Simulation summary

Crystal & Symmetry & Case & experiment & Functional & Remark & Cell volume per atom [Å3/atom] \\
\hline
TiW2NbSi4 & Pmm2 & - & - & PET-OMat-S (machine-learned potential) & - & 15.2 \\
L10 PdAu & #123 & - & - & r²SCAN & - & 16.2 \\
ScMo2Cr & #10 & (100) plane strained biaxially by +1% & - & PBE & - & 15.9 \\
NaLiAu2Ge2 & #44 & (100) plane strained biaxially by +0.8% & - & r²SCAN & - & 19.1 \\
Mo2Ni & Fm-3m & at 3 GPa & - & r²SCAN & - & 15.4 \\
ordered In0.5Al0.5N & #5 & - & - & PBEsol & - & 12.3 \\
Si3GeN4SeO & P1 & -0.75% biaxial strain in the (100) plane & - & CHGNet 0.3.0+D3(BJ) (machine-learned potential) & - & 13.0 \\
SnSiGe & Cm & - & - & PBE & - & 26.3 \\
AgIn2 & #160 & 1.5 GPa & AgIn2 (I4/mcm) at ambient pressure: volume 22.17 Å³/atom (diffraction) & PET-MAD-S 1.6 (machine-learned potential) & - & 22.0 \\
Fe2GaP & P21 & +4.5% biaxial strain in the (001) plane & - & PET-OMat-S (machine-learned potential) & - & 12.4 \\
PtAu & #187 & +1% strain applied along the [0001] axis & - & PBEsol & - & 16.1 \\
ZrCu3O4 & P2/m & at 1.5 GPa & - & WC & - & 12.2 \\
Mo4MnFeB4 & P4/m & +1% biaxial strain in the (001) plane & - & SevenNet-0 (machine-learned potential) & - & 10.6 \\
Ag2NiSn & #6 & (001) plane strained biaxially by +2.4% & - & PBEsol & - & 17.0 \\
Zr3Ag & #221 & (001) plane strained biaxially by -1.5% & unstrained Zr3Ag (P4/mmm): volume 20.78 Å³/atom (diffraction) & PBEsol & - & 20.3 \\
Ga2InBAs4 & #6 & (001) plane strained biaxially by +3.6% & - & r²SCAN & - & 22.8 \\
cubic BTO & #221 & +0.5% strain applied along the [110] axis & unstrained BaTiO3 (Pm-3m): volume 12.86 Å³/atom (diffraction) & rigid-ion Morse (force field) & - & 12.9 \\
B1 hafnium monocarbide & - & +1.5% strain applied along the [001] axis & - & r²SCAN & - & 12.6 \\
MnZn3 & #194 & +2% strain applied along the [1-100] axis & unstrained MnZn3 (Pm-3m): volume 14.38 Å³/atom (diffraction) & PBEsol & - & 13.3 \\
Sr2IrO4 (distrontium iridium tetroxide) & #139 & - & Sr2IrO4 (I41/acd): volume 13.89 Å³/atom (diffraction) & SevenNet-0 (machine-learned potential) & - & 14.3 \\
Mn3NiP & #123 & - & - & PBE & not the ground state & 15.7 \\
stishovite (silicon dioxide) & - & - & volume 7.75 Å³/atom (diffraction) & r²SCAN & - & 7.8 \\
Ca2ScNbO6 & Pmm2 & - & - & rSCAN & - & 13.2 \\
Cd3MnO4 & #221 & -1.5% strain applied along the [001] axis & - & PBEsol & - & 12.5 \\